DFT results

BaTiSi3O9 (P-6c2) was studied in rVV10, where its average volume per atom equals 13.7 Å³ per atom. Experimentally, it has a volume of 13.31 Å³/atom (diffraction).